With LDA (VWN), we obtain for zincblende zinc telluride a hole mass (harmonic mean over directions) of 0.147 m_e. Measurements on it find a hole mass of 0.6 m_e (300 K). With DFT-PBE, we obtain for a sheet of W2VS4Se2 a net moment of 0.06 μB/atom. Calculations on double perovskite La₂MgO₆Zr with MACE-MPA-0 (machine-learned potential) yield an energy of formation of -3.45 eV/atom. Calculations on NaOSbSe (space group #160) with r2SCAN+D4 yield a mean electron mass of 0.33 m_e. With DFT-PBE, we obtain for TaNbC (space group P21/m) a density of states within about 0.4 eV of the Fermi level of 0.387 states/eV per atom and an energy relative to the Pm order of 1.300 meV/atom. With LDA+U, we obtain for SbTaAs2F2 (space group P-6m2) a density of states within about 0.2 eV of the Fermi level of 0.278 states/eV per atom. With PET-MAD-S 1.6 (machine-learned potential), we obtain for GeSnTe₂ (space group #160) a volume of 30.4 Å³/atom. Calculations on BaK₂S₂ (space group #164) (using the BaAg₂S₂ cell parameters) with DFT (LDA) yield an elastic constant C11 of 112.8 GPa, an elastic constant C12 of 110.5 GPa, an elastic constant C13 of 112.5 GPa, an elastic constant C33 of 110.6 GPa and an elastic constant C44 of 26.73 GPa. Calculations on NbRu2Al (space group Fm-3m) with DFT-r2SCAN yield a volume of 14.6 Å³/atom. Measurements on it find a volume of 14.43 Å³/atom (diffraction). Calculations on GaIn3N4 (space group P-43m) with DFT-PBE yield a density of 6.549 g/cm³, a mean distance to the nearest neighbour of 2.067 Å, a lattice constant a of 4.922 Å and a mean distance from the In site to its 4 nearest neighbours of 2.178 Å. With HSEsol, we obtain for SnZrS4 (space group P-3m1) a theoretical smallest direct gap of 2.280 eV. Calculations on lithium manganese silicate (space group #42) with PBE0 yield a net moment of 0.00 μB/atom.